Compound	Symmetry	System	Functional	Remark	Result	experiment
HfMoN2	P-3m1	+0.8% biaxial strain in the (10-10) plane	DFT (r2SCAN)	doubtful: the k-mesh, or the interpolation on it, may be too coarse	DOS within ~0.2 eV of E<sub>F</sub> 0.268 states/eV per atom; avg. Fermi velocity v<sub>F</sub> 3.563 10⁵ m/s	-
B4N3P	P-6m2	-	GFN1-xTB (tight binding)	doubtful: it relaxed to a cell whose proportions differ from the given one's by over 8%; without LO-TO splitting	ω<sub>max</sub>(Γ) 1795 cm^-1	-
magnesium aluminium oxide (MgAl<sub>2</sub>O<sub>4</sub>)	Imma	-	DFT (PBEsol)	-	V/N 9.3 A^3/atom	MgAl2O4 (Fd-3m): volume 9.45 Å³/atom (diffraction)
Co1 Cr4 O8 Zn1	F-43m	-	DFT (r2SCAN)	-	length of lattice vector a 8.352 Å; crystallographic density D<sub>x</sub> 5.247 g/cm³; mean nearest-neighbour distance 1.979 Å	-
HfNb3N4	R-3m	at 2 GPa	DFT (PBEsol)	-	DOS within ~0.2 eV of E<sub>F</sub> 0.392 states/eV per atom	-
Sb4 Ta3 Zr3	Amm2	-	DFT (PBE)	-	E<sub>form</sub> -0.17 eV per atom	-
Mo1 Nb1 Se8 W2	Imm2	-	PBE+D3(BJ)	-	length of lattice vector a 3.317 Å; lattice parameter b 25.24 Å; cell parameter along the c axis 5.748 Å; crystallographic density D<sub>x</sub> 8.203 g/cm³; mean nearest-neighbour distance 2.542 Å; distance from niobium to the closest atom in its first coordination shell 2.564 Å	-
Au1 C2 Mn1 O6	R-3	at a pressure of 20 GPa	WC	-	DOS within ~0.2 eV of E<sub>F</sub> 0.304 states/eV per atom; DOS spin polarization near E<sub>F</sub> -99.85 %; highest spin moment of any atom 1.495 μ_B	-
WSeTe	P-6m2	+1% biaxial strain in the (0001) plane, other dimensions held	rev-vdW-DF2	-	strain energy 2.615 meV per atom; mean biaxial stress (tension positive) 1.863 GPa	-
Al2 Ni1 Rh1	C2/m	-	DFT (r2SCAN)	-	V/N 13.1 A^3/atom	-
C1 O6 Si2	C2	-	DFT (LDA)	-	E<sub>form</sub> -2.51 eV per atom	-
C1 Si2	Cm	-	GFN1-xTB (tight binding)	-	V/N 14.3 A^3/atom	-
Al1 Ga2 P3	I-4m2	at the lattice parameters of Ga<sub>2</sub>AlAs<sub>3</sub>	SevenNet-l3i5 (machine-learned potential)	-	incompressibility 40 GPa	-
molybdenum monophosphide (MoP)	P-6m2	under biaxial strain of -2.4% in the (0001) plane	DFT (PBE)	without LO-TO splitting	ω<sub>max</sub>(Γ) 414 cm^-1	unstrained MoP (P-6m2): highest zone-centre phonon 409 cm⁻¹ (single crystal, Raman at room temperature)
α-trigermanium tetranitride	-	-	MACE-MPA-0 (machine-learned potential)	-	lowest optical-branch frequency at the BZ center (negative for an imaginary mode) 114.0 cm^-1	-
Al1 Cl2 Pd3 Ti2	I-4m2	-	SevenNet-0 (machine-learned potential)	doubtful: it includes the strain energy of another functional's geometry	E<sub>form</sub> -0.80 eV per atom	-
Mo1 Se6 Te2 W3	P3m1	under biaxial strain of -0.75% in the (0001) plane	GLLB-SC	-	m<sub>h</sub>* (harmonic average over directions) 1.100 m_0	-
Re1 Se4 Sn1	P-3m1	-	PBE+D3(BJ)	-	theoretical E<sub>gap</sub> 0.00 eV	-
Ba2SnTiO6	P4/mmm	+1.5% biaxial strain in the (110) plane	DFT (PBEsol)	-	lattice strain Δd/d<sub>0</sub> of the (110) planes -0.957 %	-
Fe3 Li4 Mn5 O16	Cm	-	PBE+U	-	V/N 10.2 A^3/atom	-
C6 Si5 Sn1	P3m1	under uniaxial strain of +2.4% in the [0001] direction	PBE0@PBE	-	theoretical direct band gap 3.717 eV	-
ordered WSe<sub>1.5</sub>Te<sub>0.5</sub>	Pmn2<sub>1</sub>	-	DFT (PBEsol)	doubtful: it includes the strain energy of another functional's geometry	E<sub>form</sub> -0.46 eV per atom	-
Al3 Er1 Ni2	P6/mmm	-	DFT (PBE)	-	E<sub>form</sub> -0.66 eV per atom	-
Ba2YNbO6	Fm-3m	-	DFT (PBE)	without LO-TO splitting	ω<sub>max</sub>(Γ) 777 cm^-1	highest zone-centre phonon 806 cm⁻¹ (powder, Raman)
Ba1 Hf1 O6 Ti2	P4/mmm	at a pressure of 4 GPa	DFT (PBEsol)	-	DOS within ~0.2 eV of E<sub>F</sub> 0.447 states/eV per atom	-
Pb1 S1 Se1 Zn1	Pmm2	-	DFT (PBEsol)	-	E<sub>form</sub> -0.41 eV per atom	-
K3GaO3	C2/m	-	DFT (PBEsol)	-	E<sub>form</sub> -1.67 eV per atom	-
Hf1 O6 Sr2 Ti1	Pmm2	under uniaxial strain of +1% in the [010] direction	DFT (PBEsol)	doubtful	m<sub>h</sub>* (harmonic average over directions) 1.341 m_0	-
orthorhombic perovskite potassium metaniobate	-	under biaxial strain of -2.25% in the (100) plane	DFT (PBEsol)	-	V/N 12.4 A^3/atom	unstrained KNbO3 (Amm2): volume 12.94 Å³/atom (diffraction)
AuAlSSe	R3m	-	PBE+D3(BJ)	-	DOS within ~0.2 eV of E<sub>F</sub> 0.129 states/eV per atom	-
SnGeS2Se2	P2/m	-	rev-vdW-DF2	-	V/N 23.7 A^3/atom	-
cupric selenide (CuSe)	Pmmn	-	DFT (LDA)	-	DOS within ~0.2 eV of E<sub>F</sub> 0.459 states/eV per atom; avg. Fermi velocity v<sub>F</sub> 5.248 10⁵ m/s	-